First-principles data

1. Sc4HfCd (space group P4/mmm): r2SCAN+rVV10 mean density of states in a window of roughly ±0.2 eV centred on E_F 1.377 states/eV per atom
2. VF5 (space group P4/n), 3 GPa: rVV10 softest optical mode frequency at q = 0 (negative if unstable) 97.29 cm-1
3. HfSiO4 (space group P-42_1m): r²SCAN (remark: doubtful: two programs disagree under PBEsol) average lattice thermal conductivity at 300 K 5.866 W/mK, κ_ph(300 K) perpendicular to the c axis 5.968 W/mK, lattice thermal conductivity κ_L along c at 300 K 5.661 W/mK, isotropic average of the lattice thermal conductivity tensor at 300 K in the absence of isotopic disorder 5.880 W/mK; vs observed: HfSiO4 (I41/amd): thermal conductivity 13.3 W/(m K) (polycrystal, 97.6% dense, 303 K, laser flash and hot disk), thermal conductivity 11 W/(m K) (polycrystal, 295 K)
4. Be2Pb2P3Sb (space group C2): HSE average volume per atom 22.5 A^3/atom
5. InB3P4 (space group Cm): r²SCAN density 3.833 g/cm³, average nearest-neighbor distance 2.034 Å, a 11.46 Å, b 3.395 Å, unit-cell parameter c 6.116 Å, conventional-cell β 99.09 °
6. NbRu2 (space group Immm): SOGGA mean density of states in a window of roughly ±0.2 eV centred on E_F 1.308 states/eV per atom, average Fermi velocity 3.540 10⁵ m/s
7. GaSbO4 (space group C2/m): optB88-vdW average electron effective mass 0.24 m_0
8. ScCuS2 (space group P-421m): GGA-PBEsol average volume per atom 17.1 A^3/atom; vs observed: ScCuS2 (P3m1): volume 18.40 Å³/atom (diffraction)
9. Ba2Al2O5 (space group C2/m): r2SCAN+D3(BJ)-ATM calculated lowest direct band-gap energy E_dir 4.725 eV
10. Sr2ScWS3O3 (space group Cm): GGA-PBEsol softest optical mode frequency at q = 0 (negative if unstable) 28.48 cm-1
11. PbCdBr2I2 (space group C2/m), +3.38% shear, axes [010] and [001]: DFT-LDA calculated E_gap 2.21 eV
12. LiScSTe (space group Cc): r²SCAN density 3.150 g/cm³, average nearest-neighbor distance 2.544 Å, a 8.649 Å, b 8.648 Å, unit-cell parameter c 7.363 Å, conventional-cell β 125.9 °
13. Zr2PbGeS6Se2 (space group Cm), (100) plane strained biaxially by +1%, remaining dimensions unchanged: rVV10 E_strain 1.390 meV/atom, mean in-plane stress σ_∥ (positive = tensile) 0.892 GPa
14. MgCdCo2O4 (space group R3m): GGA-PBEsol (remark: not the ground state) ΔE_f -1.17 eV atom⁻¹
15. In6WO12 (space group R-3): r²SCAN calculated lowest direct band-gap energy E_dir 2.761 eV
16. HgPbSe2 (space group P-4m2): HSE mixing enthalpy with respect to F-43m HgSe and F-43m PbSe 38.57 meV/atom
17. Mo2Co2PtNi (space group P4/mmm): r²SCAN calculated E_gap 0.00 eV
18. Ca2SnPb3Te6 (space group C2): GW (G₀W₀@r2SCAN) calculated E_gap 1.31 eV
19. AlB2PAs2 (space group Imm2): SCAN (remark: doubtful: it includes the strain energy of another functional's geometry) ΔE_f -0.22 eV atom⁻¹
20. Ga5AlAs6 (space group P3m1): GGA-PBEsol softest optical mode frequency at q = 0 (negative if unstable) 36.96 cm-1, average lattice thermal conductivity at 300 K 26.30 W/mK, κ_ph(300 K) perpendicular to the c axis 29.55 W/mK, isotropic average of the lattice thermal conductivity tensor at 300 K in the absence of isotopic disorder 26.66 W/mK
21. Ag2Au2Sn (space group Cm): GGA-PBEsol ΔE_f -0.08 eV atom⁻¹
22. LiFe2SiP (space group I4mm): r²SCAN softest optical mode frequency at q = 0 (negative if unstable) 227.1 cm-1
23. SrCu3O4 (space group Cmmm), -1% strain applied along the [010] axis: GGA-PBEsol (remark: doubtful) average volume per atom 13.1 A^3/atom
24. PtTe (space group R-3m), (0001) biaxial strain, ε = -1.6%: optB88-vdW mean density of states in a window of roughly ±0.2 eV centred on E_F 0.520 states/eV per atom, average Fermi velocity 7.000 10⁵ m/s, E_strain 5.108 meV/atom, mean in-plane stress σ_∥ (positive = tensile) -2.183 GPa